{"formula": "Sc2IrCo", "sg": "Fm-3m", "xc": "v2-sregTM", "magnetic moment per atom [Bohr magnetons per atom]": 0.1}
{"formula": "antiperovskite Mn3PtN", "sg": "Pm-3m", "case": "on the lattice of Mn3CuN", "xc": "AM05", "magnetic moment per atom [Bohr magnetons per atom]": 1.9}
{"formula": "indium manganese gallium fluoride (InMnGaF6)", "sg": "P312, No. 149", "case": "(0001) biaxial strain, ε = -3%", "xc": "r²SCAN", "magnetic moment per atom [Bohr magnetons per atom]": 0.6}
{"formula": "Cu2MnGeS2Te2", "sg": "Fmm2", "xc": "HISS", "magnetic moment per atom [Bohr magnetons per atom]": 0.6}
{"formula": "Pt7Ni", "sg": "Fm-3m", "xc": "WC", "remark": "doubtful", "magnetic moment per atom [Bohr magnetons per atom]": 0.3}
{"formula": "hexagonal iron monogermanide", "sg": "P6/mmm, No. 191", "case": "+3% biaxial strain parallel to (10-10), zero out-of-plane strain", "xc": "LAK", "magnetic moment per atom [Bohr magnetons per atom]": 1.3, "experimental value": "unstrained FeGe (B20, P213): saturation moment per atom = 0.5 μB (bulk, field-saturated helimagnet)"}
{"formula": "MnTeF", "sg": "P3m1, No. 156", "case": "keeping the MnSeF lattice", "xc": "r2SCAN+rVV10", "magnetic moment per atom [Bohr magnetons per atom]": 1.5}
{"formula": "HfV3CN3", "sg": "I4mm, No. 107", "case": "keeping the Ti3HfCN3 lattice", "xc": "GGA-PBEsol", "magnetic moment per atom [Bohr magnetons per atom]": 0.1}
{"formula": "Ti2PdAu intermetallic", "sg": "Fm-3m, No. 225", "case": "keeping the Sc2PdAu lattice", "xc": "GGA-PBEsol", "magnetic moment per atom [Bohr magnetons per atom]": 0.3}
{"formula": "copper nickel zirconium oxide (Cu2NiZrO4)", "sg": "P2/m, No. 10", "xc": "revPBE0", "magnetic moment per atom [Bohr magnetons per atom]": 0.2}
{"formula": "RePtMo2S8", "sg": "P-6m2", "xc": "rVV10", "magnetic moment per atom [Bohr magnetons per atom]": 0.0}
{"formula": "cobalt iron silicide (Co2FeSi)", "sg": "Fm-3m, No. 225", "case": "+2.25% biaxial strain parallel to (001), zero out-of-plane strain", "xc": "rSCAN", "magnetic moment per atom [Bohr magnetons per atom]": 1.5, "experimental value": "unstrained Co2FeSi (Heusler L2_1, Fm-3m): saturation moment per atom = 1.5 μB (low temperature magnetometry)"}
{"formula": "CoCr2SnO6", "sg": "R3", "xc": "r²SCAN", "magnetic moment per atom [Bohr magnetons per atom]": 0.3}
{"formula": "HfRuFe4", "sg": "F-43m", "xc": "AM05", "magnetic moment per atom [Bohr magnetons per atom]": 1.7}
{"formula": "lithium cobalt gallium oxide (LiCo2GaO4)", "sg": "I-42m, No. 121", "xc": "WC", "magnetic moment per atom [Bohr magnetons per atom]": 0.0}
{"formula": "cadmium manganese selenide (Cd3MnSe4)", "sg": "R3m, No. 160", "xc": "GGA-PBEsol", "remark": "not the ground state", "magnetic moment per atom [Bohr magnetons per atom]": 0.6}